[HSE06+D3] SiCl3 (space group R-3), at 6 GPa: volume = 22 Å³/atom
[HSE06 hybrid DFT] CdZnSeTe (space group I212121), at 8 GPa: volume = 25 Å³/atom
[HSE12] Cs2KCuF6 (space group Fm-3m), -1.6% biaxial strain in the (111) plane: volume = 18 Å³/atom
[DFT-LDA] Sn4PbTe5 (space group I4): volume = 31 Å³/atom
[PET-OMAD-S (machine-learned potential)] SrPd2GaP (space group I4mm): volume = 18 Å³/atom
[r2SCAN+D3(BJ)-ATM] AgScI4 (space group I-4), at 3 GPa: volume = 35 Å³/atom
[MS-B86bl] MgYSiGe2 (space group P3m1): volume = 22 Å³/atom
[GGA-PBEsol] MgSnO3 (space group R32): volume = 11 Å³/atom
[optB88-vdW] ZrCu2Ga (space group Fm-3m): volume = 15 Å³/atom
[PET-OMat-S (machine-learned potential)] PtTiCu2 (space group Cmmm): volume = 14 Å³/atom
[DFT-LDA] Cu3PS4 (space group Pmn21), -1% biaxial strain in the (010) plane: volume = 16 Å³/atom; vs measured: unstrained Cu3PS4 (Pmn21): volume 17.52 Å³/atom (diffraction)
[r2SCAN meta-GGA] MnNiO2 (space group Cmmm), at 8 GPa: volume = 10 Å³/atom
[HSE06 hybrid DFT] BaPdH6 (space group R-3m): volume = 12 Å³/atom
[vdW-DF3-opt2] ZnAl2S4 (space group R-3m): volume = 20 Å³/atom; vs measured: ZnAl2S4 (Fd-3m): volume 17.88 Å³/atom (diffraction)
[PET-OMat-S (machine-learned potential)] Co4Ni (space group Immm), -1.2% biaxial strain in the (100) plane: volume = 11 Å³/atom
[r2SCAN+D3(BJ)] 4H-SnS2 (space group P63mc): volume = 23 Å³/atom
[r2SCAN meta-GGA] Ti3NbCN3 (space group Pmm2): volume = 10 Å³/atom
[Stillinger-Weber (force field)] ordered Cd0.5Zn0.5S (space group P-4m2), at 1 GPa: volume = 22 Å³/atom
[HSE06 hybrid DFT] ScAuAg (space group I4mm): volume = 19 Å³/atom
[HSE06 hybrid DFT] ordered InAs0.2Sb0.8 (space group R3m): volume = 34 Å³/atom
[r2SCAN+SOC] PbSi6C (space group P3m1): volume = 19 Å³/atom
[HSE06 hybrid DFT] Y2Ni2Sn (space group Immm): volume = 20 Å³/atom
[r2SCAN meta-GGA] BaTiS3 (space group C2/m): volume = 23 Å³/atom; vs measured: BaTiS3 (P63/mmc): volume 22.92 Å³/atom (diffraction)
[r2SCAN meta-GGA] BaCaAu2As2 (space group C2/m): volume = 25 Å³/atom